Rb2(NO2)(OH)·H2O (No. 6) was studied in r²SCAN+rVV10, where its volume per atom equals 14 Å^3/atom.
TeS7 (No. 8) was studied in hybrid DFT (HSE06), where its calculated lowest direct bandgap equals 3.00 eV.
Within r²SCAN+rVV10, Ta3Au7Cd6 (No. 123) is found to have a net magnetic moment μ of 0.0 μ_B/atom.
Within r²SCAN+rVV10, Ti2AlB2 (No. 194) is found to have a volume per atom of 12 Å^3/atom.
Within r²SCAN+rVV10, Y8Ru4N3 (No. 99) is found to have a largest principal plasma frequency of 4.30 eV and a difference between the maximum and minimum plasma frequencies of 3.91 eV.
Within DFT (r2SCAN), PbVS2 (P63/mmc) is found to have a net magnetic moment μ of 0.0 μ_B/atom.
Rb2PbF6 (No. 186) was studied in DFT (r2SCAN), where its calculated band gap equals 4.4 eV.
Within hybrid DFT (HSE06), rhombohedral Bi2Te3 (R-3m) is found to have a calculated band gap of 0.9 eV. Experiment gives it a band gap of 0.13 eV (trigonal).
Within DFT (r2SCAN), BiPtS (No. 74) is found to have a theoretical density of 10.89 g/cm^3, an E_compound − E_competing phases of 27 meV per atom, a cohesion energy of 4.03 eV/atom and a DOS(E_F) of 0.29 per eV per atom.
Within DFT (r2SCAN), Na2ZnBr4 (No. 121) is found to have a high-frequency dielectric constant of 2.56.
Within r²SCAN+rVV10, KAuHg2H2 (Immm) is found to have a calculated band gap of 0.7 eV.
CaBi2Br2 (No. 164) was studied in r²SCAN+rVV10, where its volume per atom equals 36 Å^3/atom.
Within DFT (r2SCAN), RbCd3V3O11 (No. 14) is found to have a volume per atom of 14 Å^3/atom. Experiment gives it a volume of 14.22 Å³/atom (diffraction).
Within HSE06 with spin-orbit coupling, TlBiO2 (No. 99) is found to have a difference between the minimum direct gap and the fundamental gap (HSE06+SOC) of 0.38 eV and a ΔE_valley (VBM, HSE06) of 26 meV.
Na3Al3(BO3)4 (No. 220) was studied in DFT (r2SCAN), where its volume per atom equals 14 Å^3/atom.
C16 Zr2Ni was studied in DFT-PBEsol, where its resistivity ρ at 300 K equals 68 micro-ohm cm.
Within DFT (r2SCAN), Be2ThTe2Se2 (No. 66) is found to have a volume per atom of 25 Å^3/atom.
CdSnSCl2 (No. 63) was studied in DFT (r2SCAN), where its calculated lowest direct bandgap equals 3.00 eV.
NbVO5 (No. 31) was studied in r²SCAN+D4, where its theoretical density equals 4.08 g/cm^3 and its E_compound − E_competing phases equals 63 meV per atom.
Within DFT (r2SCAN), NaZrTcH6 (No. 216) is found to have a net magnetic moment μ of 0.0 μ_B/atom.
Ca3N (C2/m) was studied in DFT (r2SCAN), where its E_f equals -0.7 eV/atom.
PbZnO2 (P4mm) was studied in DFT (r2SCAN), where its net magnetic moment μ equals 0.0 μ_B/atom.
Within G0W0@r²SCAN (with r²SCAN's spin-orbit coupling added), KBa4Bi3O (I4/mcm) is found to have a minimum vertical band gap from one-shot GW with spin-orbit coupling of 1.54 eV and a calculated minimum direct gap minus fundamental gap from G0W0 with spin-orbit coupling of 0.10 eV.
Within DFT (r2SCAN), LuYS3 (No. 62) is found to have a theoretical density of 5.70 g/cm^3, an E_compound − E_competing phases of 31 meV per atom and a cohesion energy of 5.80 eV/atom.